DFT results

Crystal  Symmetry  Case  Theory  Remark  Volume [Å3/atom]  measured
tetragonal ThPd2Ge2  I4/mmm  -  PET-OMat-S (machine-learned potential)  -  19.2  -
B3 aluminium arsenide  -  +0.75% biaxial strain in the (001) plane  PBE+D3(BJ)  -  23.0  unstrained AlAs (F-43m): volume 22.67 Å³/atom (diffraction)
monoclinic Ga2Cd3SnO8  Cm  -  r2SCAN  -  12.8  -
trigonal Sc2TaNbN4  P3m1  P3m1 order with 20% unlike pairs  PBE  -  11.0  -
rhombohedral ordered InP0.75As0.25  R-3m  -0.8% biaxial strain in the (10-10) plane  MACE-MPA-0 (machine-learned potential)  -  21.5  -
Ge3Si5  Pmm2  -  Tersoff (force field)  -  21.0  -
10H-ZnS  P63mc  +3% biaxial strain in the (10-10) plane  Stillinger-Weber (force field)  -  20.3  unstrained ZnS (10-layer polytype, P63mc): volume 19.76 Å³/atom (diffraction)
tetragonal Fe2CoPd  P4/mmm  -1.2% uniaxial strain along [001]  PBEsol  -  12.1  -
ZrTaInC  P-6m2  -  PBEsol  -  16.3  -
orthorhombic ThAu  Cmcm  -  SevenNet-l3i5 (machine-learned potential)  -  26.4  -
rhombohedral RuNi  R-3m  -  PBEsol  -  12.0  -
monoclinic nickel hexathiohypodiphosphate  C2/m  +1.2% uniaxial strain along [010]  PBE+D3(BJ)  not the ground state  17.8  -
rhombohedral SnCdTe2  R3m  -  PBE+D3(BJ)  -  34.9  -
rhombohedral metallic silver  R-3m  -1.5% uniaxial strain along [1-100]  r2SCAN  -  17.3  unstrained Ag (Fm-3m): volume 16.87 Å³/atom (diffraction)
B2NAs  P3m1  -  rev-vdW-DF2  -  12.0  -
orthorhombic Ti3Co2NiSi3  Amm2  +0.75% biaxial strain in the (001) plane  PBE  -  13.2  -
CuAl3  C2/m  +2.4% uniaxial strain along [100]  EAM (force field)  -  14.2  -
BaSrHfZrO6  F-43m  -  PBEsol  -  14.2  -
orthorhombic zirconium disilicide  Cmcm  -0.5% biaxial strain in the (001) plane  vdW-DF2  -  18.0  unstrained ZrSi2 (Cmcm): volume 16.79 Å³/atom (diffraction)
tetragonal cesium metaniobate  P4mm  -  PBE  -  18.5  CsNbO3 (P21/c): volume 18.67 Å³/atom (diffraction)
3R-MoS2  R3m  +2% uniaxial strain along [0001]  PET-OMat-S+D3(BJ) (machine-learned potential)  -  17.8  unstrained MoS2 (R3m): volume 17.73 Å³/atom (diffraction)
trigonal PbSi7C8  P3m1  +1.5% uniaxial strain along [0001]  LDA  -  11.1  -
rhombohedral GaScAl2O6  R3  +1.6% biaxial strain in the (11-20) plane  MACE-MPA-0 (machine-learned potential)  -  10.0  -
tetragonal Cu4OCl2  I4/mmm  at 9 GPa  PET-OMat-S (machine-learned potential)  -  13.6  -
tetragonal HfVN2  P4/mmm  -  PET-OMat-S (machine-learned potential)  not the ground state  10.5  -
tetragonal Fe6PtCo  P4/mmm  -  PBEsol  -  11.8  -
hexagonal W3SnS8  P-6m2  -  PBE+D3(BJ)  -  18.4  -
orthorhombic Ca2In2O5  Ima2  -0.5% biaxial strain in the (001) plane  MACE-MPA-0 (machine-learned potential)  -  14.6  -
cubic perovskite potassium bismuthate  Pm-3m  -  rSCAN  -  14.9  -
LiAuSn2  P-3m1  -  r2SCAN  -  22.6  -
monoclinic Pt3NiGe2Si2  Pm  -1.2% uniaxial strain along [001]  r2SCAN  -  15.0  -
orthorhombic KTlH2O2  Amm2  at 6 GPa  PET-OMat-S (machine-learned potential)  -  13.4  -